First-principles data

formula, space group, case, measured, theory, remark, result
Fe5Co3PtNi, "P4mm, no. 99", -, -, WC, -, mean density of states in a window of roughly ±0.2 eV centred on E_F 0.856 states/eV per atom; spin polarization near the Fermi level -58.74 %; maximum local spin moment 2.708 Bohr magnetons
Co3NP, "Cmcm, no. 63", -, -, r²SCAN, -, mean density of states in a window of roughly ±0.2 eV centred on E_F 0.297 states/eV per atom; Voigt–Reuss–Hill shear modulus 110.1 GPa; isotropic Young's modulus in the Voigt–Reuss–Hill (VRH) scheme 290.2 GPa; VRH Poisson's ratio 0.318; longitudinal sound speed in the polycrystalline material 7.281 km/s; transverse elastic wave velocity in the polycrystal 3.761 km/s
ordered AlSe0.2S0.8, "Immm, no. 71", -, -, r²SCAN, -, mean density of states in a window of roughly ±0.2 eV centred on E_F 0.396 states/eV per atom
Tl2RuCl2Br4, "C2/m, no. 12", -0.75% biaxial strain in the (010) plane, -, GGA-PBEsol, -, mean density of states in a window of roughly ±0.2 eV centred on E_F 0.536 states/eV per atom; spin polarization near the Fermi level -89.25 %; maximum local spin moment 1.276 Bohr magnetons; energy difference ΔE with respect to the unstrained lattice 0.354 meV/atom; average in-plane stress (tensile positive) -0.229 GPa
Ta8Mo, "I4/mmm, no. 139", -, -, GAM, -, mean density of states in a window of roughly ±0.2 eV centred on E_F 1.192 states/eV per atom
Ag2SrSnSe4, "I-42m, no. 121", -, -, r²SCAN, -, mean density of states in a window of roughly ±0.2 eV centred on E_F 0.018 states/eV per atom
CrMnAs2, "Pmn2_1, no. 31", "+1% biaxial strain in the (100) plane, other dimensions held", -, HSE06, doubtful: it relaxed to a cell whose proportions differ from the given one's by over 8%, mean density of states in a window of roughly ±0.2 eV centred on E_F 0.252 states/eV per atom; spin polarization near the Fermi level 90.24 %; maximum local spin moment 4.183 Bohr magnetons; energy difference ΔE with respect to the unstrained lattice 2.277 meV/atom; average in-plane stress (tensile positive) 1.989 GPa
La2Ag3Pd, "Pmm2, no. 25", on the lattice of La2Ag3Ni, -, vdW-DF-cx, -, mean density of states in a window of roughly ±0.2 eV centred on E_F 0.717 states/eV per atom
FeGa2, "P4/mmm, no. 123", -, -, SCAN, not the ground state; doubtful, mean density of states in a window of roughly ±0.2 eV centred on E_F 0.657 states/eV per atom; average v_F 4.231 10⁵ m/s
Sn2MnReO6, "Fm-3m, no. 225", -, -, LDA, doubtful, mean density of states in a window of roughly ±0.2 eV centred on E_F 0.414 states/eV per atom; spin polarization near the Fermi level 1.27 %; maximum local spin moment 2.762 Bohr magnetons
Mn4Fe2GeSi, "P-4m2, no. 115", -3.6% biaxial strain in the (001) plane, -, r²SCAN, doubtful, mean density of states in a window of roughly ±0.2 eV centred on E_F 0.308 states/eV per atom; spin polarization near the Fermi level 96.63 %; maximum local spin moment 2.761 Bohr magnetons
YLu2Au3, "P4/mmm, no. 123", -, -, r²SCAN, -, mean density of states in a window of roughly ±0.2 eV centred on E_F 0.482 states/eV per atom
Ba2In5Al3, P-4m2, +0.75% biaxial strain in the (001) plane, -, GGA-PBEsol, doubtful, mean density of states in a window of roughly ±0.2 eV centred on E_F 0.311 states/eV per atom
Hf4N, "Cmce, no. 64", at 10 GPa, -, r²SCAN, -, mean density of states in a window of roughly ±0.2 eV centred on E_F 0.508 states/eV per atom
Fe3Ir, "P6_3/mmc, no. 194", "+3% biaxial strain in the (0001) plane, other dimensions held", -, revTPSS, -, mean density of states in a window of roughly ±0.2 eV centred on E_F 1.357 states/eV per atom
Sc2MnCdC, "P4/mmm, no. 123", on the lattice of Sc2MnAuC, -, HSE06, doubtful, mean density of states in a window of roughly ±0.2 eV centred on E_F 0.363 states/eV per atom
Sn2C3, "Imma, no. 74", -, -, rVV10, "doubtful: the k-mesh, or the interpolation on it, may be too coarse", mean density of states in a window of roughly ±0.2 eV centred on E_F 0.372 states/eV per atom
Mg3Pd4Al2, "P-3m1, no. 164", -, -, GGA-PBEsol, -, mean density of states in a window of roughly ±0.2 eV centred on E_F 0.361 states/eV per atom
TlSb2, "P6/mmm, no. 191", on the lattice of TlBi2, -, LDA, -, mean density of states in a window of roughly ±0.2 eV centred on E_F 0.521 states/eV per atom
SrAg2Al2, "P4/nmm, no. 129", -, -, HSEsol, doubtful, mean density of states in a window of roughly ±0.2 eV centred on E_F 0.430 states/eV per atom
IrPb2, "Fm-3m, no. 225", on the lattice of IrSn2, -, HSE06, -, mean density of states in a window of roughly ±0.2 eV centred on E_F 0.318 states/eV per atom; average v_F 9.709 10⁵ m/s
Sr2Mo2CP2, "C2/m, no. 12", -, -, r²SCAN, -, mean density of states in a window of roughly ±0.2 eV centred on E_F 0.639 states/eV per atom
LaIrPtSi2, "P4/nmm, no. 129", -, -, PBEsol+SOC, -, mean density of states in a window of roughly ±0.2 eV centred on E_F 0.354 states/eV per atom
IrNiPd4, "Amm2, no. 38", +1.5% biaxial strain in the (001) plane, -, r²SCAN, -, mean density of states in a window of roughly ±0.2 eV centred on E_F 1.048 states/eV per atom; spin polarization near the Fermi level -24.89 %; maximum local spin moment 1.191 Bohr magnetons
TiMn, P4/nmm, -, -, LDA, -, mean density of states in a window of roughly ±0.2 eV centred on E_F 1.300 states/eV per atom; average v_F 2.312 10⁵ m/s
SnSe (tin selenide), "Pm-3m, no. 221", on the lattice of PbSe, -, GGA-PBEsol, -, mean density of states in a window of roughly ±0.2 eV centred on E_F 0.512 states/eV per atom; average v_F 6.491 10⁵ m/s
Ti2MoPt, "P4/mmm, no. 123", -, -, LDA, -, mean density of states in a window of roughly ±0.2 eV centred on E_F 0.677 states/eV per atom
Hf3Sn, "Pm-3n, no. 223", on the lattice of Ta3Sn, -, r2SCAN+SOC, -, mean density of states in a window of roughly ±0.2 eV centred on E_F 0.965 states/eV per atom
YAgSi, "P-62m, no. 189", -, -, r²SCAN, -, mean density of states in a window of roughly ±0.2 eV centred on E_F 0.126 states/eV per atom
HfPd2In, P4/mmm, +0.8% biaxial strain in the (001) plane, -, MS-B86bl, -, mean density of states in a window of roughly ±0.2 eV centred on E_F 0.492 states/eV per atom; average v_F 4.184 10⁵ m/s; energy difference ΔE with respect to the unstrained lattice 1.329 meV/atom; average in-plane stress (tensile positive) 1.474 GPa
CaAu2Sn7, "I4/mmm, no. 139", +2.25% uniaxial strain along [001], -, r2SCAN+SOC, -, mean density of states in a window of roughly ±0.2 eV centred on E_F 0.401 states/eV per atom
L10 FePt, P4/mmm, at 2 GPa, "FePt (P4/mmm): ordered moment = 2.8 μB (for Fe, by neutron diffraction, on a bulk sample)", HSE06, -, mean density of states in a window of roughly ±0.2 eV centred on E_F 0.352 states/eV per atom; spin polarization near the Fermi level -42.79 %; maximum local spin moment 3.362 Bohr magnetons